Calculated properties

1. SrAu2SiSe4 in I222: HSE06 calculated smallest direct band-gap energy Eg,dir 1.73 eV, calculated band gap with SOC 1.30 eV, calculated minimum direct band gap with spin-orbit coupling 1.69 eV
2. KHgNiCl6 in C2: r2SCAN+U+rVV10 calculated smallest direct band-gap energy Eg,dir 0.21 eV, calculated band gap with SOC 0.13 eV
3. KLiPbO3 in P21/m: HSE06 calculated smallest direct band-gap energy Eg,dir 2.81 eV, calculated band gap with SOC 2.70 eV, calculated minimum direct band gap with spin-orbit coupling 2.83 eV
4. LiAgGa2Se4 in I-4: HSE06 calculated smallest direct band-gap energy Eg,dir 2.31 eV, calculated band gap with SOC 2.25 eV [measured: Li0.5Ag0.5GaSe2 (alloy, I-42d): band gap = 2.2 eV]
5. Rb3Tb2DyO6 in C2/m: r2SCAN (remark: 4f levels left out) calculated smallest direct band-gap energy Eg,dir 4.15 eV
6. Cd6PdO8 in Fm-3m: HSE06 calculated smallest direct band-gap energy Eg,dir 1.52 eV, calculated band gap with SOC 1.48 eV
7. Cu2MnSnTeSe3 in Cm: HSE06 calculated smallest direct band-gap energy Eg,dir 0.83 eV, calculated band gap with SOC 0.79 eV
8. Na2SbF5 in P2_12_12_1: r2SCAN calculated smallest direct band-gap energy Eg,dir 5.42 eV, calculated band gap with SOC 5.36 eV
9. CaV2O6·4H2O in P-1: HSE06 calculated smallest direct band-gap energy Eg,dir 4.72 eV, calculated band gap with SOC 4.58 eV
10. ZnTiSn(PO4)3 in R3c: HSE06 calculated smallest direct band-gap energy Eg,dir 2.20 eV, calculated band gap with SOC 2.20 eV
11. Rb2TlInCl4 in P2/m: r2SCAN+rVV10 calculated smallest direct band-gap energy Eg,dir 3.24 eV, calculated band gap with SOC 3.02 eV
12. LaPrGeCl2 in P3m1: HSE06 (remark: 4f levels left out) calculated smallest direct band-gap energy Eg,dir 0.87 eV
13. ZnBr2·2H2O in Immm: HSE06 calculated smallest direct band-gap energy Eg,dir 5.04 eV, calculated band gap with SOC 4.90 eV, calculated minimum direct band gap with spin-orbit coupling 4.90 eV
14. orthorhombic antiperovskite Ca3SiO in Pnma: HSE06 calculated smallest direct band-gap energy Eg,dir 0.61 eV, calculated band gap with SOC 0.60 eV [measured: band gap = 0.87 eV (powder, diffuse reflectance)]
15. Mn4RhS8 in C2/m: HSE06 calculated smallest direct band-gap energy Eg,dir 0.35 eV
16. Ba3Br2F4 in I4/mmm: HSE06 calculated smallest direct band-gap energy Eg,dir 6.24 eV, calculated band gap with SOC 6.04 eV, calculated minimum direct band gap with spin-orbit coupling 6.04 eV
17. MnPdPtO6 in P-31c: r2SCAN calculated smallest direct band-gap energy Eg,dir 0.46 eV, calculated band gap with SOC 0.26 eV
18. AcFePuO6 in P312: HSE06 calculated smallest direct band-gap energy Eg,dir 2.58 eV
19. Rb5AsSe4Cl2 in Amm2: r2SCAN+rVV10 calculated smallest direct band-gap energy Eg,dir 1.63 eV
20. Rb3K3MgCl8 in R-3m: HSE06 calculated smallest direct band-gap energy Eg,dir 6.15 eV, calculated band gap with SOC 6.07 eV
21. Rb2PbGeI6 in Fm-3m: HSE06 calculated smallest direct band-gap energy Eg,dir 1.20 eV, calculated band gap with SOC 0.34 eV, calculated minimum direct band gap with spin-orbit coupling 0.34 eV
22. K2Li2CeS4 in C2/m: HSE06 calculated smallest direct band-gap energy Eg,dir 2.46 eV, calculated band gap with SOC 2.11 eV
23. Ca2TaVO6 in P-1: r2SCAN+U calculated smallest direct band-gap energy Eg,dir 1.05 eV, calculated band gap with SOC 0.97 eV
24. YTeCl in Pmmn: r2SCAN+rVV10 calculated smallest direct band-gap energy Eg,dir 1.79 eV, calculated band gap with SOC 1.41 eV
25. TiS3 in P2_1/m: HSE06 calculated smallest direct band-gap energy Eg,dir 1.11 eV, calculated band gap with SOC 1.07 eV [measured: band gap = 1.3 eV]
26. Pb5ZnGa6S15 in Ama2: HSE06 calculated smallest direct band-gap energy Eg,dir 3.10 eV, calculated band gap with SOC 2.65 eV, calculated minimum direct band gap with spin-orbit coupling 2.65 eV [measured: band gap = 2.32 eV (orthorhombic)]
27. TlBr4 in C2/m: HSE06 calculated smallest direct band-gap energy Eg,dir 2.41 eV, calculated band gap with SOC 2.27 eV, calculated minimum direct band gap with spin-orbit coupling 2.33 eV
28. post-perovskite Fe2O3 in Cmcm: GW (G0W0@r2SCAN) calculated smallest direct band-gap energy Eg,dir 1.73 eV, calculated band gap with SOC 1.56 eV, energy separation between the spin-up and spin-down valence band maxima 0.44 eV, absolute energy difference between the majority- and minority-spin CBMs 0.00 eV, Z(VBM) 0.66, QP renormalization factor Z_CBM 0.65 [measured: Fe2O3 (corundum, R-3c): smallest direct gap = 2.58 eV (photoelectrochemical spectral response); Fe2O3 (α): band gap = 2.1 eV (approximate, n-type)]
29. RbInCr2O8 in C2/m: r2SCAN calculated smallest direct band-gap energy Eg,dir 2.95 eV
30. YScS2Br2 in Pmm2: HSE06 calculated smallest direct band-gap energy Eg,dir 3.37 eV, calculated band gap with SOC 3.18 eV
31. CaCu2F8 in I422: r2SCAN calculated smallest direct band-gap energy Eg,dir 1.90 eV
32. Ba10N5ClF4 in R-3m: HSE06 calculated smallest direct band-gap energy Eg,dir 1.89 eV, calculated band gap with SOC 1.87 eV